Simulation summary

Calculations on KVB2O6 [Cc] with HSE yield a computed E_g of 4.0 eV.
With r2SCAN+rVV10, we obtain for NaLuSe2 [P-3m1] a ΔE_f of -1.9 eV per atom.
With HSE06+D3, we obtain for RaMgGeTe4 [I-4] a net spin moment of 0.0 Bohr magnetons per atom.
With r²SCAN, we obtain for Np2IrGa8 [P4/mmm] an average volume per atom of 19 A^3/atom.
Calculations on KCuO2 [Pmmm] with r2SCAN+rVV10 yield a crystal density of 4.08 g cm⁻³ and a cohesive energy of 3.86 eV per atom.
Calculations on YFe4Ge2 [P42/mnm] with r²SCAN yield a maximum local magnetic moment of 2.69 μB, a net magnetization of 1.09 T, an absolute DOS spin polarization at E_F of 31 % and an energy of the lowest non-ferromagnetic order relative to the ferromagnetic state of 53 meV per magnetic atom. Experiment gives YFe4Ge2 (Pnnm) an ordered moment of 0.63 μB (polycrystal, for Fe, 1.5 K, neutron powder diffraction).
With r²SCAN, we obtain for NaZnSb [P4/nmm] a crystal density of 4.80 g cm⁻³, a cohesive energy of 2.11 eV per atom and a density of states at the Fermi energy of 0.08 per eV per atom.
With r²SCAN, we obtain for K2ThCl6 [I4/mmm] an average volume per atom of 34 A^3/atom.